First-principles data

Compound  Symmetry  System  Functional  Remark  Result  experimental value
hexagonal WSi2  P6222  -4.5% biaxial strain in the (0001) plane  revPBE  -  volume 13 Å³ per atom  unstrained WSi2 (I4/mmm): volume 13.48 Å³/atom (diffraction)
WY2O6  Cmce, #64  -  r2SCAN meta-GGA  -  volume 13 Å³ per atom  WY2O6 (P212121): volume 12.98 Å³/atom (diffraction)
fluorite-type SnO2  -  -  DFT-LDA  -  volume 11 Å³ per atom  SnO2 (P42/mnm): volume 11.91 Å³/atom (diffraction)
WTeO6  P4mm, #99  -  HSE06@PBE  -  theoretical band gap 2.2 eV  -
NiCdO2  R-3m, #166  -  DFT-LDA  doubtful: it includes the strain energy of another functional's geometry  energy of formation -1.1 eV per atom  -
ordered Sr0.5Ca0.5TiO3  P4/mmm, #123  P = 8 GPa  HSE06 hybrid DFT  -  theoretical band gap 3.5 eV  -
TaTiCo6  P-6m2  -  DFT (PBEsol)  -  density of states within about 0.2 eV of the Fermi level 1.171 states/eV per atom  -
calcite-type FeBO3  R-3c, #167  -  DFT (PBEsol)  not the ground state  lowest optical phonon at the zone centre (negative if imaginary) 195.8 cm⁻¹  -
TaAlO4  C2/m, #12  -  HSE06@PBE  -  theoretical band gap 6.0 eV  -
LuAgPF  R3m  -  PBE+D3(BJ)  doubtful  hole mass (harmonic mean over directions) 0.277 m_e  -
ordered InCl0.5Br0.5  -  sheet, strained +2% along both in-plane axes  r2SCAN meta-GGA  -  hole mass (harmonic mean over directions) 0.618 m_e; energy relative to the unstrained cell 1.877 meV/atom; mean in-plane stress, positive in tension 0.350 N/m  -
CsCl-type CoSi  Pm-3m  on the lattice of CoAl  DFT (PBEsol)  -  density of states within about 0.2 eV of the Fermi level 0.856 states/eV per atom; mean Fermi velocity 2.551 10⁵ m/s; spin polarisation near the Fermi level -55.97 %; largest spin moment on one atom 0.608 μB  -
MoTiN2  P-6m2, #187  +2.4% axial strain in the [1-100] direction  PET-OMat-S (machine-learned potential)  -  energy relative to the unstrained cell 6.840 meV/atom; uniaxial stress, positive in tension 9.314 GPa  -
CdPbSe2  R-3m, #166  -  PET-MAD-S 1.6 (machine-learned potential)  -  bulk modulus 57 GPa  -
Cd3Zn2S3Se2  R3m  -1.5% uniaxial strain along [1-100]  DFT (PBEsol)  -  mean electron mass 0.10 electron masses  -
SnSi5C6  P3m1, #156  -  PET-OMAD-S+D3(BJ) (machine-learned potential)  -  bulk modulus 202 GPa  -